MgZnO2 [R3m], +2% biaxial strain in the (10-10) plane, other dimensions held by PBE (remark: without LO-TO splitting) -> highest zone-center phonon 500 cm-1
AlW3 [Fm-3m] by PBEsol -> volume 15.3 Å³/atom
MgZn4O5 [R3m], -2% biaxial strain in the (10-10) plane by PBEsol -> hole mass (harmonic mean over directions) 0.528 m_e, energy relative to the unstrained cell 5.742 meV/atom, mean in-plane stress, positive in tension -3.692 GPa
Zn$_{2}$SSe [P3m1], uniaxial strain ε = -0.75% along [0001] by PBE -> volume 21.7 Å³/atom
RuCu$_{2}$Co$_{2}$ [I4/mmm] by PBE (remark: doubtful: it includes the strain energy of another functional's geometry) -> formation energy 0.24 eV/atom
Hf$_{8}$N$_{5}$ [P$\bar{4}$m2] by PET-OMat-S (machine-learned potential) -> volume 14.4 Å³/atom
Ta$_{2}$CN [Cm] by PBEsol -> density of states within about 0.4 eV of the Fermi level 0.496 states/eV per atom, energy relative to the Imm2 order with 62% unlike pairs -1.398 meV/atom
ScN [P6$_{3}$mc], using the InN cell parameters by PET-MAD-S 1.6 (machine-learned potential) -> shear modulus (Hill average) 48.34 GPa, Young's modulus (Hill average) 124.7 GPa, elastic constant C11 174.3 GPa, elastic constant C12 77.32 GPa, elastic constant C13 68.59 GPa, elastic constant C33 125.7 GPa
TaW$_{2}$Si$_{6}$ [C222] by PBE -> density 9.464 g/cm³, mean distance to the nearest neighbour 2.563 Å, lattice constant a 4.715 Å, lattice constant b 8.108 Å, lattice constant c 6.583 Å, mean distance from the W site to its 10 nearest neighbours 2.662 Å
FeGe$_{2}$ [Fmmm], at 20 GPa by PBEsol -> volume 12.5 Å³/atom
tetragonal SrRuO$_{3}$ [I4/mcm], uniaxial strain ε = +1% along [001] by PET-OMat-S (machine-learned potential) -> volume 12.5 Å³/atom [measured: unstrained SrRuO3 (Pnma): volume = 12.08 Å³/atom (diffraction)]
CdCu2O3 [I-4m2] by PBEsol -> density of states within about 0.2 eV of the Fermi level 0.519 states/eV per atom, spin polarisation near the Fermi level -37.46 %, largest spin moment on one atom 0.562 μB